Computed values

- mercury(II) sulfide (HgS) in #59, (001) face, thickness t = 12.4 Å: HSE calculated smallest direct gap 0.225 eV [lab value: bulk HgS (P3121): band gap 2.1 eV (red form)]
- RaAg₂SnS₄ (radium silver tin sulfide) in #23, (010) face, thickness t = 10.8 Å: HSE12s calculated smallest direct gap 2.375 eV
- hafnium germanate (HfGeO₄) in #65, (010) face, thickness t = 6.6 Å: HSE06@PBE calculated smallest direct gap 3.888 eV
- strontium polonide (SrPo) in #225, (110) face, thickness t = 11.9 Å: HSEsol calculated smallest direct gap 1.554 eV
- Ga₂AsBi(110) slab in #122, thickness t = 19.1 Å: HSE12s+SOC calculated smallest direct gap 0.448 eV
- Zn₃Mg₂Se₄Te(112̄0) slab in #160, thickness t = 8.2 Å: HSE calculated smallest direct gap 2.955 eV
- Al₂SbBi, (110)-oriented film, ~9 Å thick, outermost Bi replaced by P: r²SCAN calculated smallest direct gap 1.246 eV
- Cu₂SiSeTe₂ in #36: HSE calculated smallest direct gap 1.362 eV
- YCaO₂Cl(010) slab in #12, thickness t = 3.9 Å: HSE calculated smallest direct gap 4.894 eV
- AcTlSe₂ (actinium thallium selenide) in #166, (112̄0) face, thickness t = 6.8 Å: HSE calculated smallest direct gap 1.488 eV
- ordered GeS₀.₅Se₀.₅ in #26, 2D form, 1 monolayer: PBE0@PBE calculated smallest direct gap 2.405 eV [lab value: bulk GeS0.5Se0.5 (alloy, Pnma): smallest direct gap 1.38 eV (polarised absorption and photoreflectance)]
- LaLu₂AlO₆ (lanthanum lutetium aluminum oxide) in #31, (010) face, thickness t = 11.1 Å: HSE calculated smallest direct gap 4.204 eV
- PoHgSe₂ in #12: LDA calculated smallest direct gap 0.505 eV
- MgB₂C₂(001) slab in #58, thickness t = 5.5 Å: r²SCAN calculated smallest direct gap 1.504 eV
- anti-CdCl2-type Cs2O in R-3m: GGA-PBEsol calculated smallest direct gap 1.492 eV [lab value: smallest direct gap 2.2 eV (powder, 4.2 K, optical absorption)]
- LiC₂HO₂(010) slab in #2, thickness t = 14.1 Å: HSE06@PBE calculated smallest direct gap 4.487 eV
- CaZrP₂ (calcium zirconium phosphide) in #160, (112̄0) face, thickness t = 3.8 Å: GGA-PBEsol calculated smallest direct gap 0.526 eV
- CuInTe2 in Pmn21, (100) surface, 6.6 Å film: HISS+SOC calculated smallest direct gap 1.278 eV [lab value: bulk CuInTe2 (I-42d): band gap 0.95 eV]
- ordered SnS₀.₅Se₁.₅ in #2, 2D form, 1 monolayer: optB88-vdW calculated smallest direct gap 1.050 eV
- Ga₂PBi(110) slab in #122, thickness t = 8.3 Å: MGGAC calculated smallest direct gap 1.712 eV
- PtHfSe₂Te₂ in #8, 2D form, 1 monolayer: rVV10 calculated smallest direct gap 0.532 eV
- magnesium orthogermanate (Mg₂GeO₄) in #55, (010) face, thickness t = 4.5 Å: HSE calculated smallest direct gap 4.542 eV [lab value: Mg2GeO4 (spinel, Fd-3m): optical gap 5.1 eV (film, spectroscopic ellipsometry)]
- monoclinic sodium metathioantimonite in #15: HSE calculated smallest direct gap 1.648 eV [lab value: NaSbS2 (alloy, Fm-3m): smallest direct gap 2.0 eV (film, optical absorption)]
- RbAgHgTe₂ (rubidium silver mercury telluride) in #12, (100) face, thickness t = 13.7 Å: r²SCAN calculated smallest direct gap 0.654 eV